Calculated properties

Bi3V3N8 (Pm), neutral native vanadium interstitial, supercell of 28 atoms by AM05 => total magnetization of the cell 0.962 Bohr magnetons, maximum site-projected spin moment 0.237 Bohr magnetons
NaBiCl4, 2D slab by HSE06@PBE => computed band gap 3.78 eV
TaNb3C4 (Pm-3m), Nb_{Ta}^× center, 32-atom host supercell, chemical potentials taken from the elemental phases by DFT-PBE (remark: doubtful: it includes the strain energy of another functional's geometry) => formation enthalpy 0.12 eV
ε-Ag3Sn, (100) surface, film thickness 12.2 Å by DFT-PBE => electron work function 4.40 eV
LaNiC2 (Amm2) by DFT-PBE => lattice constant a 3.991 Å, unit-cell edge length b 4.572 Å, c-axis length 6.142 Å, density 6.568 g/cm3, mean nearest-neighbour distance 1.878 Å, shortest nearest-neighbor distance 1.363 Å [observed: a = 3.957, b = 4.561, c = 6.199 Å (orthorhombic CeNiC2 type, 300 K, neutron powder diffraction, on the paper's own axes)]
PbBr2 (P63mc), sheet, 2 layers by rVV10 (remark: doubtful) => hole effective mass m_h* harmonically averaged over directions 1.821 m0
Ga2Al2P3As (Cm), (010) surface, film thickness 9.8 Å by DFT-PBE => VBM depth below vacuum 5.42 eV
In6NP5 (P2), V_{In}^× center (next to 1 N), 24-atom host supercell, chemical potentials taken from the elemental phases by DFT-PBE => formation enthalpy 3.92 eV
VWSi4 (C2/m) by DFT-PBEsol => E_form -0.50 eV per atom
MgO, (110) film, about 10 Å thick, with Ni for the outermost Mg by DFT-PBE => net spin moment 0.29 μB/atom
SnGeSeTe (Pm) by HSE06@PBE => computed lowest direct bandgap 0.964 eV
SrAg2Hg (Cmcm) by PET-OMAD-S (machine-learned potential) => volume per atom 23.4 Å³/atom
TiRhCoAl (P4mm), (110) surface, film thickness 8.5 Å by revPBE => electron work function 4.10 eV
SrPbPI (R3m), sheet, 1 layer by rev-vdW-DF2 => cleavage energy E_cl 0.44 J m⁻²
Ga8Se7S (P1), V_{Ga}^× center (site 1 of 8), supercell of 32 atoms by PBE+D3(BJ) => average outward movement of the atoms coordinating the defect site -0.297 Å, largest host-atom relaxation distance 1.335 Å
CuZnSSe (P3m1), (11-20) surface, film thickness 3.8 Å by DFT-PBE => electronic density of states near the Fermi level (within about 0.2 eV) 0.432 states/eV per atom